Calculated properties

optB88-vdW run on Z-phase TaCrN in P4/nmm finished: DOS near EF (about ±0.2 eV) = 0.362 states/eV per atom
PET-OMAD-S (machine-learned potential) run on CsAu in Cmcm, No. 63 finished: volume per atom = 37.9 Å³/atom; vs measured: CsAu (Pm-3m): volume 38.71 Å³/atom (diffraction)
HSE06 run on CuIn2 in P4/nmm, on the lattice of AuIn2 finished: DOS near EF (about ±0.2 eV) = 0.303 states/eV per atom
HSE06 run on FrAgF5 in C2/m, No. 12, -1% (010) biaxial strain finished: computed band gap = 0.00 eV
PET-OMAD-S (machine-learned potential) run on AgAlGeS4 in I-4, No. 82 finished: E_form = -0.58 eV per atom
LDA run on Ga2NAs in P3m1, No. 156 finished: volume per atom = 16.2 Å³/atom
PBEsol+D3 run on Sb3O4Br in P4/mmm, No. 123 (remark: doubtful: the gap is so narrow that the bands may be inverted) finished: electron effective mass m* = 0.28 m₀
r2SCAN+rVV10 run on Cr3Si in Pm-3n, No. 223 finished: volume per atom = 11.2 Å³/atom; vs measured: volume 11.81 Å³/atom (diffraction)
SevenNet-0 (machine-learned potential) run on K2ScBO4 in I-4, No. 82 finished: E_form = -2.47 eV per atom
EAM (force field) run on Zr2Pt in Immm, No. 71 finished: polycrystalline shear modulus in the Voigt-Reuss-Hill approximation = 27.04 GPa, VRH Young's modulus = 75.70 GPa, largest normal-mode wavenumber at the simulation cell's Brillouin-zone center = 188.7 cm⁻¹, VRH Poisson's ratio = 0.400, longitudinal wave velocity of the polycrystalline aggregate = 4.031 km s⁻¹, transverse wave speed cT in a polycrystalline solid = 1.647 km s⁻¹
HSE06 run on Pb4Se2STe in Cm, No. 8 finished: minimum first-shell coordination distance d_min of S = 2.971 angstrom, longest S–neighbour distance in the first coordination sphere = 3.071 angstrom
r²SCAN run on GeSi5 in I-4m2, No. 119 finished: unit-cell edge length a = 3.873 angstrom, c-axis length = 16.43 angstrom, ρ_calc = 2.871 g/cm³, mean NN distance = 2.366 angstrom
r²SCAN run on InGa3N4 in P3m1, No. 156 (remark: doubtful) finished: κL along the c axis at 300 K = 57.26 W/(m K); vs measured: In0.25Ga0.75N (alloy, P63mc): thermal conductivity 2.8 W/(m K) (film, 608 nm, 295 K, time-domain thermoreflectance)
PET-MAD-S 1.6 (machine-learned potential) run on LaScSe2 in R3m, No. 160 finished: polycrystalline shear modulus in the Voigt-Reuss-Hill approximation = 40.17 GPa, VRH Young's modulus = 102.4 GPa, elastic stiffness coefficient c11 = 117.3 GPa, elastic stiffness coefficient c12 = 44.47 GPa, elastic stiffness coefficient c13 = 59.76 GPa, elastic stiffness coefficient c33 = 122.3 GPa
MACE-MPA-0 (machine-learned potential) run on Mg3HgS2SeTe in Cm, No. 8 finished: bulk modulus B0 = 43 GPa
PBEsol run on ZrAu4Ag in C2/m (remark: doubtful: the cells may differ in a second way, such as a distortion that only some of them made, so their differences needn't come from the stated change) finished: DOS near EF (about ±0.2 eV) = 0.473 states/eV per atom, orientationally averaged unscreened plasma frequency = 4.510 eV, direction-averaged ρλ = 14.78 10⁻¹⁶ Ω m²